Compound; Space group; Case; Functional; Remark; Calculated E_g (direct) [eV]; expt.
rhombohedral CsGeCl3; R3m; (11-20) surface, 11.6 Å film; DFT (PBE); -; 2.815; -
PbMgSe2; R-3m, rhombohedral; -; HSE06@PBE; -; 1.433; -
Bi2Te2S; R-3m, rhombohedral; -; PBE+D3(BJ); doubtful: the gap is so narrow that the bands may be crossed or inverted; 0.070; band gap 0.22 eV (polycrystal, from the Seebeck coefficient against temperature)
(11-20) Li2TaNbO6 surface; R-3, rhombohedral; 10.4-Å-thick slab; WC; doubtful: the cells may differ in a second way, such as a distortion that only some of them made, so their differences needn't come from the stated change; 3.111; -
(110) calcium acetylide-I surface; I4/mmm, tetragonal; 16.2-Å-thick slab; HSE06@PBE; -; 2.889; -
(100) In3GaTe4 surface; I-42m, tetragonal; 12.4-Å-thick slab; HSEsol; -; 0.649; -
(11-20) zinc silicon nitride surface; R3m, rhombohedral; 9.2-Å-thick slab; DFT (PBE); -; 1.163; -
GaAlO3; R3c; (11-20) surface, 9.8 Å film; DFT (PBEsol); -; 2.322; GaAlO3 (alloy, R-3c): band gap 6.45 eV (film, XPS energy-loss onset)
(100) silver sulphide surface; Cmcm, orthorhombic; 4.6-Å-thick slab; DFT (PBE); -; 2.293; bulk Ag2S (low-temperature monoclinic, P21/c): band gap 1.0 eV (298 K)
GeSb2STe3; R3m, rhombohedral; -; hybrid DFT (HSE06); doubtful: the step to a band edge, which was taken from another method's bands, may not hold here; 0.527; -
(11-20) PbSnSeTe surface; R3m, rhombohedral; 6.7-Å-thick slab; LAK; -; 0.731; -
(110) rocksalt aluminum nitride surface; -; 8.6-Å-thick slab; DFT (PBEsol); -; 1.046; AlN (F-43m): smallest direct gap 5.93 eV (film, spectroscopic ellipsometry)
(100) LiSiNO surface; Pca21, orthorhombic; 5.2-Å-thick slab; HSE06@PBE; -; 4.808; -
(110) Pb6S3SeTe2 surface; P2/m, monoclinic; 7.6-Å-thick slab; PBE0@PBE; -; 1.984; -
WMoSe3Te; Pmc21, orthorhombic; nanosheet, number of layers: 2; PBE+D3(BJ); -; 1.088; -
Na3Ag2Cl5; Immm, orthorhombic; -; DFT (PBEsol); -; 1.978; -
Sb2SSeTe; R3m; -; HSE06@PBE; -; 0.663; -
yttrium orthoaluminate; -; (11-20) slab, with a thickness of about 11 Å, orientation given in the ordered crystal's own axes; HSE06@PBE; -; 5.666; -
MgO; Fm-3m; (001) surface, 6.3 Å film; PW91; -; 3.464; bulk MgO (Fm-3m): band gap 7.7 eV (direct, optical)
SnSi2; I41/amd, tetragonal; -; AM05; doubtful: the gap is so narrow that the bands may be crossed or inverted; 0.048; -
wurtzite MgTe; P63mc; (11-20) surface, 11.4 Å film; r²SCAN+rVV10; -; 3.253; bulk MgTe (β, wurtzite, P63mc): band gap 3.49 eV (direct)
Sn2SSe; P21/m, monoclinic; nanosheet, number of layers: 2; LAK; -; 1.455; -
Al2PAs; R3m; (11-20) surface, 5.9 Å film; HSE03; -; 0.750; -
(0001) stannic oxide surface; P3221, trigonal; 6.3-Å-thick slab; HSE06@PBE; -; 2.951; bulk SnO2 (rutile, P42/mnm): band gap 3.8 eV (powder, UV-vis-NIR diffuse reflectance)
LiBiBr4; C2/m; -; HSE06@PBE; -; 3.479; -
TiGe2O6; C2; -; GLLB-SC; -; 7.069; -
(010) In2AlAs2Sb surface; Imm2, orthorhombic; 4.3-Å-thick slab; hybrid DFT (HSE06); -; 1.683; -
(110) mercuric telluride surface; F-43m, cubic; 6.9-Å-thick slab; DFT (PBEsol); -; 0.732; bulk HgTe (F-43m): band gap 0 eV (a semimetal, at an unstated temperature)
InAs; -; (110) film, about 9 Å thick, with Sb for the outermost As; DFT-LDA; -; 0.438; -
(110) β-lithium antimonide surface; -; 9.3-Å-thick slab; HSEsol; -; 1.479; Li3Sb (Fm-3m): smallest direct gap 3.1 eV (film, optical)
silicon dioxide; Cc, monoclinic; -; PBE0@PBE; -; 8.146; SiO2 (P42/mnm): optical gap 8.75 eV (single crystal, 290 K, optical absorption threshold)
GeSnO4; Cmmm; (010) surface, 9.8 Å film; HSE06@PBE; -; 2.500; -